DFT results

formula & symmetry & system & theory & remark & atomic volume [Å³ per atom] & experiment \\
\hline
monoclinic ordered SrZr$_{0.5}$Hf$_{0.5}$O$_3$ & No. 12 & - & GGA-PBEsol & - & 13.6 & - \\
monoclinic Co2 Cu5 Ni5 & No. 12 & biaxial ε$_∥$ = +1.5%, (001) plane & PET-OMat-S (machine-learned potential) & - & 11.3 & - \\
HfCr4Zn3 & P4/mmm & - & r²SCAN & not the ground state & 15.4 & - \\
tetragonal Pb4 S1 Sn1 Te4 & No. 139 & under uniaxial strain of -2.4% in the [001] direction & HSE & - & 32.1 & - \\
trigonal C4 Hf1 Si2 W1 & No. 156 & P3m1 chemical order, 20% hetero-pairs & MS-PBEl & - & 12.3 & - \\
trigonal Se8 Sn3 V1 & No. 164 & biaxial ε$_∥$ = -0.75%, (0001) plane & rev-vdW-DF2 & - & 24.5 & - \\
orthorhombic Au2 Ga1 Sn2 & No. 36 & - & HSE & - & 24.2 & - \\
cubic Pb & No. 229 & under uniaxial strain of +1% in the [001] direction & GGA-PBEsol & - & 29.7 & unstrained Pb (Fm-3m): volume = 30.32 Å³/atom (diffraction) \\
monoclinic B3 Ga1 N2 P2 & No. 6 & - & GFN1-xTB (tight binding) & - & 12.7 & - \\
SrPb4Te2Se3 & Cm & - & GGA-PBEsol & - & 30.9 & - \\
PbHgSeTe & P2/m & - & r²SCAN & - & 29.4 & - \\
monoclinic Ca2 Sb2 Zn1 & No. 12 & biaxial ε$_∥$ = +2%, (010) plane & r²SCAN & - & 28.2 & - \\
tetragonal Ba1 O6 Sb4 & No. 123 & - & SCAN+rVV10 & - & 15.8 & - \\
RbCsAg2Te2 & P-3m1 & - & r²SCAN & - & 36.2 & - \\
orthorhombic C1 Si13 & No. 44 & - & r²SCAN & - & 18.5 & - \\
orthorhombic Co1 Fe3 Ni2 Pt2 & No. 47 & under uniaxial strain of -0.75% in the [100] direction & MACE-MPA-0 (machine-learned potential) & - & 12.7 & - \\